{"compound": "ordered HgS0.6Se0.2Te0.2", "space_group": "R3m", "method": "PBEsol", "average volume per atom [Å³/atom]": 28}
{"compound": "intermetallic Ba2Pd2Ag", "space_group": "C2/m", "method": "PBEsol", "electronic density of states near the Fermi level (within about 0.4 eV) [states/eV per atom]": 0.491, "maximum phonon frequency at Γ (simulation cell) [cm-1]": 149.2}
{"compound": "CuP2Te2Tl3", "space_group": "P-4m2", "system": "in the CuIn3P2Te2 lattice", "method": "PBEsol", "remark": "without LO-TO splitting", "highest optical phonon frequency at Γ [cm-1]": 294}
{"compound": "Rb2MoF4Br2", "space_group": "I4/mmm", "method": "r²SCAN", "crystallographic density Dx [g/cm³]": 3.893, "average nearest-neighbor distance [Å]": 2.394, "a [Å]": 6.909, "F-site bond distance averaged over the first neighbor shell [Å]": 1.935}
{"compound": "intermetallic Mg2Ru3In", "space_group": "Cmmm", "method": "PET-OMat-S (machine-learned potential)", "average volume per atom [Å³/atom]": 16}
{"compound": "intermetallic MgAgCu", "space_group": "P4/nmm", "method": "PBEsol", "remark": "doubtful: it relaxed to a cell whose proportions differ from the given one's by over 8%", "electronic density of states near the Fermi level (within about 0.2 eV) [states/eV per atom]": 0.299, "orientationally averaged unscreened plasma frequency [eV]": 7.802, "ab-plane unscreened plasma frequency [eV]": 7.896, "free-carrier plasma energy in the c direction [eV]": 7.611, "directionally averaged resistivity–mean free path product [10⁻¹⁶ Ω m²]": 9.126, "in-plane ρλ product [10⁻¹⁶ Ω m²]": 8.741}
{"compound": "ordered Cd0.4Zn0.6S0.8Te0.2", "space_group": "R3m", "method": "PBEsol", "second-order elastic constant C44 [GPa]": 12.56, "VRH Poisson's ratio": 0.360, "aggregate compressional wave velocity VP [km s⁻¹]": 4.215, "transverse wave speed cT in a polycrystalline solid [km s⁻¹]": 1.972, "Debye temperature from elastic constants [K]": 232.9}
{"compound": "Al2CO", "space_group": "R-3m", "method": "GW (G0W0 from r2SCAN)", "calculated smallest direct gap [eV]": 2.185}
{"compound": "FeTaF6", "space_group": "Fm-3m", "method": "PBEsol", "remark": "without LO-TO splitting", "highest optical phonon frequency at Γ [cm-1]": 581}
{"compound": "CoPd", "space_group": "P4/mmm", "method": "optB88-vdW", "frequency of the lowest Γ-point optical mode (negative values denote imaginary frequencies) [cm-1]": 156.9}
{"compound": "copper indium aluminum telluride (CuIn4AlTe8)", "space_group": "P-42m", "method": "HSEsol", "calculated smallest direct gap [eV]": 1.156}
{"compound": "intermetallic WPd2Ag", "space_group": "P4/mmm", "system": "(001)-plane biaxial strain: +1.5%, cell clamped out of plane", "method": "r²SCAN", "frequency of the lowest Γ-point optical mode (negative values denote imaginary frequencies) [cm-1]": 82.62}
{"compound": "BeCd3STe3", "space_group": "Cm", "method": "PBEsol", "harmonic mean of the directional hole effective masses [mₑ]": 0.221, "Voigt–Reuss–Hill shear modulus [GPa]": 19.36, "Hill-averaged Young's modulus [GPa]": 51.40, "VRH Poisson's ratio": 0.328, "aggregate compressional wave velocity VP [km s⁻¹]": 3.663}
{"compound": "ordered CsBa0.25Sr0.75As0.5Sb0.5", "space_group": "Fmm2", "method": "r²SCAN", "maximum phonon frequency at Γ (simulation cell) [cm-1]": 149.2, "alloy formation enthalpy from the P4mm parent compounds Cs2Sr2AsSb and Cs2Ba2AsSb [meV atom⁻¹]": 4.084}
{"compound": "B19 IrMo", "system": "+1% (001) biaxial strain", "method": "HSE06", "electronic density of states near the Fermi level (within about 0.2 eV) [states/eV per atom]": 0.522, "avg. Fermi velocity vF [10⁵ m/s]": 6.708, "strain energy [meV atom⁻¹]": 6.588, "average of the two in-plane principal stresses (tension taken as positive) [GPa]": 7.171}
{"compound": "RhAs", "space_group": "Pnma", "method": "HSE06", "electronic density of states near the Fermi level (within about 0.4 eV) [states/eV per atom]": 0.323}
{"compound": "chalcopyrite CuGaTe2", "system": "ε_[100] = +2%, uniaxial", "method": "r²SCAN", "calculated smallest direct gap [eV]": 0.678, "experimental value": "unstrained CuGaTe2 (chalcopyrite, I-42d): band gap = 1.23 eV"}
{"compound": "titanium manganese rhodium silicide (TiMnRhSi)", "space_group": "F-43m", "method": "PBEsol", "remark": "without LO-TO splitting", "highest optical phonon frequency at Γ [cm-1]": 310}
{"compound": "GdO12Sc5Te", "space_group": "P1", "method": "r²SCAN", "bulk modulus B [GPa]": 169}
{"compound": "La2ZnO4", "space_group": "I4/mmm", "method": "PBEsol", "average volume per atom [Å³/atom]": 14}
{"compound": "AcAgOS", "space_group": "P4/nmm", "system": "on the lattice of AcAgOSe", "method": "HSE06", "frequency of the lowest Γ-point optical mode (negative values denote imaginary frequencies) [cm-1]": 26.20}
{"compound": "Hg7Se6Te", "space_group": "R3m", "method": "r2SCAN+SOC", "calculated bandgap [eV]": 0.0}
{"compound": "AgBHg2Se4", "space_group": "I-4", "method": "LDA", "remark": "without LO-TO splitting", "highest optical phonon frequency at Γ [cm-1]": 553}
{"compound": "CsLiMnTe2", "space_group": "I-4m2", "method": "r²SCAN", "remark": "not the ground state", "net magnetization [μB/atom]": 1.0}
{"compound": "Cs2F5Sb", "space_group": "Cmcm", "method": "LDA", "remark": "doubtful: it includes the strain energy of another functional's geometry", "formation energy [eV per atom]": -2.8}
{"compound": "Al3N2P", "space_group": "I-4m2", "method": "HISS", "calculated bandgap [eV]": 1.4}
{"compound": "Pt9CdIn2", "space_group": "P-3m1", "method": "PBEsol+SOC", "electronic density of states near the Fermi level (within about 0.4 eV) [states/eV per atom]": 0.782}
{"compound": "intermetallic AuCd5", "space_group": "P-62m", "method": "HSE06", "remark": "without LO-TO splitting", "highest optical phonon frequency at Γ [cm-1]": 150}
{"compound": "NaCl-type SSc", "system": "ε_[001] = -1.5%, uniaxial", "method": "optB86b-vdW", "average volume per atom [Å³/atom]": 17, "experimental value": "unstrained SSc (Fm-3m): volume = 17.23 Å³/atom (diffraction)"}
{"compound": "MnB2", "space_group": "P63/mmc", "system": "on the lattice of WB2", "method": "r2SCAN+rVV10", "net magnetization [μB/atom]": 0.9, "experimental value": "unstrained MnB2 (P6/mmm): saturation moment per atom = 0.19 μB (per Mn atom, corrected for Mn3B4 impurity)"}
{"compound": "ordered GaAs0.8Sb0.2", "space_group": "I-4m2", "method": "HSE06", "formation energy [eV per atom]": -0.4}
{"compound": "Cd3Hg2STe4", "space_group": "R3m", "method": "PBEsol", "formation energy [eV per atom]": -0.3}